Compound; Space group; Case; observed; Functional; Remark; Result
UAsS; P4/nmm, tetragonal; neutral sulfur monovacancy, periodic cell with 24 atoms; -; HSE06; -; "electronic DOS in a window of about ±0.4 eV centered on the Fermi energy 0.375 states/eV per atom; DOS spin polarization near E_F 40.64 %; M_tot per cell 21.89 μB; maximum site-projected spin moment 2.403 μB"
Pd2Ni2GeSi; P4mm, tetragonal; neutral germanium on the palladium site (next to 4 Ge, 4 Ni, 4 Pd and 1 Si), supercell size: 24 atoms, reference: pure elements; -; r²SCAN; -; energy of formation 3.01 eV
chalcopyrite AgAlSe2; I-42d; Cd substituting for Ag, 1 in 10; -; r²SCAN; -; "lattice parameter a 6.027 Å; cell parameter along the c axis 11.00 Å; ⟨d_NN⟩ (dopant site, 4-fold coordination) 2.723 Å; atomic volume change ΔΩ/Ω_0 1.444 %"
ScPt7; Fm-3m, cubic; neutral oxygen interstitial, periodic cell with 32 atoms; -; TM; -; electronic DOS in a window of about ±0.4 eV centered on the Fermi energy 0.902 states/eV per atom
InAl2Sb3; Imm2; -; -; PET-OMat-S (machine-learned potential); -; heat of formation -0.13 eV/atom
MoPt2Se4STe; P1, triclinic; -; -; rev-vdW-DF2; -; ΔE_mix vs. Cm MoPt2Se5Te and Cm MoPt2S5Te -1.325 meV atom⁻¹
BaSrSn2F12; R-3m, rhombohedral; -; -; HSE06; -; heat of formation -3.18 eV/atom
Ti5VIr6; Immm, orthorhombic; (001)-oriented surface, film 18.2 angstroms in thickness; -; vdW-DF-cx; -; electronic DOS in a window of about ±0.2 eV centered on the Fermi energy 0.891 states/eV per atom
CaMg2AsSb; P3m1, trigonal; (11-20)-oriented surface, film 6.7 angstroms in thickness; -; PBEsol; -; VBM depth below vacuum 4.50 eV
La2Au4Ga3Si; P-4m2, tetragonal; neutral nitrogen interstitial, supercell size: 30 atoms, reference: pure elements; -; r²SCAN+SOC; doubtful: it includes the strain energy of another functional's geometry; energy of formation -0.15 eV
Zr3PdNiCuAl3; P-6, hexagonal; -; -; r²SCAN; -; "lattice parameter a 6.654 Å; cell parameter along the c axis 3.913 Å"
Zr2Co; I4/mcm, tetragonal; -; volume 18.62 Å³/atom (diffraction); r²SCAN; -; V/N 18.4 Å³/atom
RhNbSe2Te2; Pm, monoclinic; -; -; r²SCAN+D3(BJ); -; V/N 24.0 Å³/atom
Fe2Ga2S5; P-3m1; sheet, 2 layers; -; r²SCAN+rVV10; not the ground state; VBM depth below vacuum 4.34 eV
layered antiperovskite Na4OI2; -; (100)-oriented surface, film 11.6 angstroms in thickness; -; HISS; -; computed direct gap E_g,dir 3.934 eV
Sr2ScTaO6; C2/m, monoclinic; -; -; AM05; -; "computed widest band gap in the vicinity of the Fermi level 3.334 eV; computed HOMO-LUMO gap 3.334 eV"
Sr3CaZr4N8; C2/m, monoclinic; -; -; MACE-MPA-0 (machine-learned potential); doubtful: the cell and its end members may not have kept one structure; ΔE_mix vs. Imma CaZrN2 and Imma SrZrN2 32.98 meV atom⁻¹
Ba2IrCuO6; Fm-3m, cubic; nickel incorporated on the copper sublattice, 1 out of 4; -; r²SCAN; -; DOS spin polarization near E_F 2.10 %
A15 Nb3Ge; -; -; volume 17.25 Å³/atom (diffraction); r²SCAN; -; V/N 17.0 Å³/atom
Bi2Te2Se; P21/m; (010) surface, 4.3 Å film; -; r²SCAN; -; VBM depth below vacuum 5.51 eV
Ca3Mg4Sc; P4/mmm; -; -; PBEsol; without LO-TO splitting; highest phonon wavenumber at q = 0 (without LO–TO splitting) 229 cm-1
HoRu2Ge2; I4/mmm, tetragonal; (100)-oriented surface, film 4.2 angstroms in thickness; -; PET-OMat-S (machine-learned potential); -; γ_surf 1.65 J/m²
Zn6S2Se3Te; P-4m2, tetragonal; neutral zinc monovacancy (site 2 of 3), supercell size: 24 atoms, reference: pure elements; -; PBEsol; doubtful: the cell, or its vacuum, may be too small for this result; energy of formation 2.09 eV
CoAg2Al2; R3m, rhombohedral; (11-20)-oriented surface, film 4.2 angstroms in thickness; -; PBEsol; -; γ_surf 1.37 J/m²